First-principles data

PET-OMat-S (machine-learned potential) run on tetragonal BaPd2Sb2 (P4/mmm, tetragonal) finished: volume = 25.9 Å³ per atom
PBE run on Zr3Mo3Bi2 (R32), -3% biaxial strain in the (0001) plane finished: volume = 19.4 Å³ per atom
SevenNet-0 (machine-learned potential) run on trigonal Al2PBi (P3m1, trigonal) finished: volume = 26.1 Å³ per atom
SevenNet-0 (machine-learned potential) run on Sr2BiNbO6 (P4/mmm) finished: volume = 15.6 Å³ per atom
MACE-MPA-0 (machine-learned potential) run on CaZrC4 (P-1), +1.2% biaxial strain in the (001) plane finished: volume = 13.2 Å³ per atom
PET-MAD-S 1.6+D3(BJ) (machine-learned potential) run on 4H-SiC (P63mc, hexagonal) finished: volume = 10.2 Å³ per atom [experimental value: SiC (24-layer polytype, R3m): volume 10.37 Å³/atom (diffraction)]
PBE run on sulvanite-type Cu3TaS4 finished: volume = 21.4 Å³ per atom
LDA run on LaLuAl2O6 (P4/mmm) finished: volume = 9.9 Å³ per atom
PBEsol+D3(BJ) run on H2SeO3 (P1), at 2 GPa finished: volume = 9.2 Å³ per atom
PBEsol run on tetragonal Pd (I4/mmm, tetragonal) finished: volume = 14.7 Å³ per atom [experimental value: Pd (Fm-3m): volume 14.71 Å³/atom (diffraction)]
MACE-MPA-0 (machine-learned potential) run on bcc Hf finished: volume = 22.6 Å³ per atom [experimental value: Hf (P63/mmc): volume 22.38 Å³/atom (diffraction)]
PBEsol run on monoclinic K4AgAuSbAs (Cm, monoclinic), +0.75% biaxial strain in the (001) plane finished: volume = 31.2 Å³ per atom
r²SCAN run on hexagonal ReGa2 (P63/mmc, hexagonal) finished: volume = 16.0 Å³ per atom
PBE+D3(BJ) run on monoclinic Nb2Mo2Se5Te3 (Pm, monoclinic), +0.8% uniaxial strain along [001] finished: volume = 22.2 Å³ per atom
PBEsol run on fluorite CdF2, -3% uniaxial strain along [110] finished: volume = 13.0 Å³ per atom [experimental value: unstrained CdF2 (Fm-3m): volume 13.03 Å³/atom (diffraction)]
PBE run on TiNbSi2 (Pmmm), -3% uniaxial strain along [010] finished: volume = 15.3 Å³ per atom
PET-OMAD-S (machine-learned potential) run on BaAl2HfO6 (R32) finished: volume = 10.8 Å³ per atom
revPBE run on monoclinic Zn2PbSb (Pm, monoclinic) finished: volume = 24.0 Å³ per atom
PET-OMat-S (machine-learned potential) run on B2 TaRu finished: volume = 15.9 Å³ per atom [experimental value: volume 16.19 Å³/atom (diffraction)]
PBEsol run on hexagonal TiCoSi (P-62m, hexagonal), +2% uniaxial strain along [1-100] finished: volume = 12.7 Å³ per atom
MACE-MPA-0 (machine-learned potential) run on trigonal Cr5Te8 (P-3m1, trigonal) finished: volume = 25.9 Å³ per atom
r²SCAN+D3(BJ) run on tetragonal Na4SSe (P4/mmm, tetragonal), +1% biaxial strain in the (001) plane finished: volume = 24.2 Å³ per atom
PBEsol run on CaAl2Si2-type BaCd2As2 finished: volume = 26.6 Å³ per atom
GFN1-xTB (tight binding) run on InAs, -1% biaxial strain in the (001) plane finished: volume = 28.0 Å³ per atom [experimental value: unstrained InAs (F-43m): volume 27.79 Å³/atom (diffraction)]